DFT results

Within Stillinger-Weber (force field), HgTe [F-43m] is found to have a volume of 33.7 Å³ per atom. As measured, it has a volume of 33.85 Å³/atom (diffraction).

Within GGA-PBE, TiNb3Ru8Al4 [R-3m] is found to have a density of states within about 0.4 eV of the Fermi level of 0.282 states/eV per atom.

Within PET-MAD-S 1.6 (machine-learned potential), rock-salt SnP [Fm-3m] (uniaxial strain ∥ [001]: +3%) is found to have an energy relative to the unstrained cell of 7.207 meV/atom and a uniaxial stress, positive in tension of 3.584 GPa.

Within SevenNet-0 (machine-learned potential), La2Co3AuSi4 [P-4m2] (remark: without LO-TO splitting) is found to have a highest zone-center phonon of 344 cm⁻¹.

Within DFT-LDA, GaAlAsSb [P3m1] is found to have a lowest optical phonon at the zone centre (negative if imaginary) of 50.80 cm⁻¹.

Within MS2, NiAl2 [P-3m1] ((0001)-plane biaxial strain: +1%) is found to have a volume of 13.7 Å³ per atom.

Ge2VBiS5 [P3m1] was studied in r2SCAN+rVV10, where its largest spin moment on one atom equals 1.960 μB.

Within GGA-PBE, SiGe [R-3m] ((10-10)-plane biaxial strain: +1%) is found to have an energy relative to the unstrained cell of 2.317 meV/atom and a mean in-plane stress, positive in tension of 1.654 GPa.